Computed values

clinopyroxene CaFeSi₂O₆, under uniaxial strain of -2.25% in the [001] direction
functional: PET-OMat-S (machine-learned potential)
volume: 11.6 Å3/atom
expt.: unstrained CaFeSi2O6 (C2/c): volume = 11.25 Å³/atom (diffraction)

AlB₂N₃ (space group No. 193)
functional: r2SCAN+rVV10
remark: doubtful: it includes the strain energy of another functional's geometry
formation energy: -1.21 eV per atom

HfTi₃AlN₃ (space group No. 164), under uniaxial strain of +3.6% in the [0001] direction
functional: LDA
volume: 11.6 Å3/atom

cubic CdF₂
functional: PBE
calculated energy gap: 2.90 eV
expt.: band gap = 8.0 eV (approximate value)

Cd3SeTe2 (space group Cm), +1% uniaxial strain along [001]
functional: PBEsol
length of lattice vector a: 14.88 Å
unit-cell parameter b: 4.487 Å
cell length c: 12.80 Å
density ρ: 5.777 g/cc
average nearest-neighbor distance: 2.726 Å
shortest Se–neighbor distance in the first coordination shell: 2.644 Å

HfO₂ (space group No. 137), under uniaxial strain of +2% in the [001] direction
functional: revTPSS
remark: without LO-TO splitting
maximum zone-center phonon frequency (no LO-TO splitting): 670 cm^-1
expt.: unstrained HfO2 (P21/c): highest zone-centre phonon = 773 cm⁻¹ (Raman scattering)

WMo₂N₃ (space group No. 194), pressurized to 2.5 GPa
functional: PBEsol
N(E) within ~0.4 eV of E_F: 0.447 states/eV per atom

Ta (space group No. 229)
functional: PBE
N(E) within ~0.2 eV of E_F: 1.352 states/eV per atom
⟨v_F⟩: 5.863 10⁵ m/s
total energy with respect to the P42/mnm structure: 0.740 meV/atom

chalcopyrite CuGaSe₂ (space group No. 122)
functional: revPBE
calculated energy gap: 0.27 eV
expt.: band gap = 1.63 eV

Hg₄MgSeTe₄ (space group No. 82)
functional: HSE03
calculated direct band gap: 0.338 eV

Ti₂CoNi₃Si₆ (space group No. 38), under uniaxial strain of +2% in the [001] direction
functional: PBE
volume: 14.1 Å3/atom

Pd₈In₃Sn (space group No. 187), pressurized to 8 GPa
functional: r2SCAN
N(E) within ~0.4 eV of E_F: 0.347 states/eV per atom

hexagonal Ge2Sb2Te5 (space group P-3m1), -1% uniaxial strain along [11-20]
functional: HSE06@PBE
calculated energy gap: 0.40 eV
expt.: unstrained Ge2Sb2Te5 (hexagonal, P-3m1): optical gap = 0.5 eV

HfTeSe (space group No. 156), with the lattice vectors of PdTeSe
functional: PBE+D3(BJ)
N(E) within ~0.2 eV of E_F: 0.287 states/eV per atom
⟨v_F⟩: 4.908 10⁵ m/s

GdYN₂ (space group No. 187)
functional: PBEsol
elastic stiffness constant C44: 91.81 GPa
maximum spin magnetic moment on a single atom: 6.785 μ_B

PbSiC₂ (space group No. 156)
functional: GW (G0W0@PBEsol)
calculated direct band gap: 1.186 eV

CsW2O6 (space group Fd-3m), -4.5% biaxial strain in the (001) plane
functional: PBEsol
density ρ: 7.609 g/cc
average nearest-neighbor distance: 2.038 Å
shortest O–neighbor distance in the first coordination shell: 1.893 Å
largest O–ligand distance in the first coordination shell: 1.921 Å
ε_⊥ (normal to the (001) plane): 3.086 %

SnSi₃O₈ (space group No. 44)
functional: PBEsol
hole effective mass (harmonic mean over directions): 1.341 m_e
relative energy vs. Cmmm ordering: 5.408 meV/atom

CrGeTe₃, free-standing 2D crystal, in-plane ε_xx = ε_yy = +1.2%
functional: LDA
maximum spin magnetic moment on a single atom: 3.255 μ_B

Si₃GeO₈ (space group No. 3)
functional: LAK
hole effective mass (harmonic mean over directions): 1.079 m_e

In₈Te₃Se₃S₂ (space group No. 6)
functional: PBE+D3(BJ)
formation energy: -0.41 eV per atom

AlBNAs (space group No. 160), pressurized to 2 GPa
functional: LDA
volume: 11.9 Å3/atom

K₅NaTe₃ (space group No. 189)
functional: LDA
hole effective mass (harmonic mean over directions): 1.003 m_e

CdSc2Se4, sheet
functional: PBEsol
E_vac − E_VBM: 5.44 eV